Calculated properties

With r2SCAN, we obtain for MgPbCdSnTe4 (space group P2/m) a volume of 30.6 Å3/atom.

With HSE06, we obtain for WNi3Mg2 (space group P4/mmm) (remark: without LO-TO splitting) a maximum zone-center phonon frequency (no LO-TO splitting) of 285 cm^-1.

With PBEsol, we obtain for BaTiP2S8 (space group P-3) a lowest zone-center optical phonon frequency (negative if imaginary) of 51.62 cm^-1.

With PBEsol, we obtain for RbKAu2C4 (space group I4/mmm) a hole effective mass m$_{h}$* harmonically averaged over directions of 0.700 m₀, a G$_{VRH}$ of 18.29 GPa, a Young's modulus E in the Hill approximation of 47.21 GPa, a maximum zone-centre phonon frequency ω$_{max}$ of the modelled cell of 1987 cm^-1, a KAuC$_{2}$–RbAuC$_{2}$ mixing energy (P4/mmm endmembers as reference) of 4.182 meV atom⁻¹ and a VRH Poisson's ratio of 0.291.

Calculations on Cu$_{2}$Pt$_{3}$Ca (space group P6/mmm, no. 191) with WC+SOC (remark: doubtful) yield a density of electronic states g(E) within roughly 0.2 eV on either side of the Fermi level of 0.583 states/eV per atom.

With SOGGA11-X, we obtain for In₃GaAlP₅ (space group R3m, no. 160) (in the In₃GaAlAs₅ lattice) a theoretical smallest direct gap of 2.715 eV.

Calculations on GaInBP$_{3}$ (space group P3m1, no. 156) (-1% uniaxial deformation along [0001]) with PBEsol (remark: without LO-TO splitting) yield a maximum zone-center phonon frequency (no LO-TO splitting) of 732 cm^-1.

Calculations on Rh$_{5}$Sb$_{3}$ (space group Cmmm, no. 65) with optB88-vdW (remark: doubtful: it includes the strain energy of another functional's geometry) yield a formation energy from the elements of -0.05 eV/atom.

With LAK, we obtain for NbO (space group Pm-3m) (+1% uniaxial strain along [111], other dimensions held) a density of electronic states g(E) within roughly 0.2 eV on either side of the Fermi level of 0.336 states/eV per atom, an energy relative to the unstrained structure of 0.224 meV atom⁻¹ and a uniaxial stress (tension positive) of 3.754 GPa.

With LAK, we obtain for In3Se (space group R-3m) a density of electronic states g(E) within roughly 0.2 eV on either side of the Fermi level of 0.344 states/eV per atom and a mean Fermi speed of 8.145 10⁵ m/s.

Calculations on SnGe$_{12}$Si$_{3}$ (space group P3m1, no. 156) ((0001) biaxial strain, ε = -3%) with PBEsol (remark: without LO-TO splitting) yield a maximum zone-center phonon frequency (no LO-TO splitting) of 405 cm^-1.

Calculations on anatase HfO$_{2}$ (space group I4$_{1}$/amd, no. 141) with HSE06+BSE yield a ground-state direct-exciton binding energy of 0.576 eV, an energy of the lowest optically active exciton of 5.748 eV and a 589 nm refractive index with excitonic contributions included of 2.074. As measured, HfO2 (phase not stated) has a refractive index of 1.95 (infrared).

Calculations on NbYMg$_{2}$O$_{6}$ (space group R3, no. 146) with PBEsol (remark: without LO-TO splitting) yield a maximum zone-center phonon frequency (no LO-TO splitting) of 729 cm^-1.

With PBEsol, we obtain for Co$_{3}$PtSr$_{2}$ (space group R$\bar{3}$m, no. 166) a K$_{0}$ of 94 GPa.

With LDA, we obtain for AgGeSeF (space group P4/nmm) (remark: doubtful: it includes the strain energy of another functional's geometry) a formation energy from the elements of -0.77 eV/atom.

With r2SCAN, we obtain for L10 AuCu (space group P4/mmm) (-1.6% uniaxial strain along [001]) a volume of 14.5 Å3/atom. Measurements on unstrained AuCu (P4/mmm) find a volume of 14.39 Å³/atom (diffraction).

With PET-OMat-S (machine-learned potential), we obtain for GaAgPt$_{2}$ (space group P4/mmm, no. 123) a volume of 15.8 Å3/atom.

Calculations on Al$_{3}$PSb$_{2}$ (space group Imm2, no. 44) ((001) biaxial strain, ε = +1.5%) with r2SCAN yield a lowest zone-center optical phonon frequency (negative if imaginary) of 74.10 cm^-1, an orientation-averaged phonon thermal conductivity at 300 K of 36.17 W/m·K and an isotopically pure lattice thermal conductivity κ$_{pure}$ at 300 K, averaged over x, y and z of 37.11 W/m·K.

Calculations on orthorhombic SnS (space group Pnma, no. 62) ((100) biaxial strain, ε = +2%) with GW (G₀W₀@HSE06) (remark: doubtful: the result may owe much to the strain of another method's geometry) yield a theoretical smallest direct gap of 1.922 eV. When unstrained SnS (orthorhombic, Pnma) is measured, the smallest direct gap is 1.3 eV (approximate).

With PBEsol, we obtain for YLa$_{3}$S$_{8}$ (space group P1, no. 1) a formation energy from the elements of -1.85 eV/atom.

With r2SCAN, we obtain for ordered InGa₀.₅Al₀.₅O₃ (space group P-6m2, #187) (remark: without LO-TO splitting) a maximum zone-center phonon frequency (no LO-TO splitting) of 743 cm^-1.

With r2SCAN+SOC, we obtain for SnAg$_{2}$Au$_{2}$Sb (space group R3m, no. 160) a formation energy from the elements of 0.00 eV/atom.

With HSEsol, we obtain for YPt3P (space group P4mm) (-1% biaxial strain in the (001) plane) a volume of 16.6 Å3/atom.

Calculations on PtSn$_{2}$Zr$_{2}$S$_{10}$ (space group P$\bar{3}$m1, no. 164) (under an applied pressure of 1.5 GPa) with RS-DDH yield a theoretical band gap of 1.11 eV.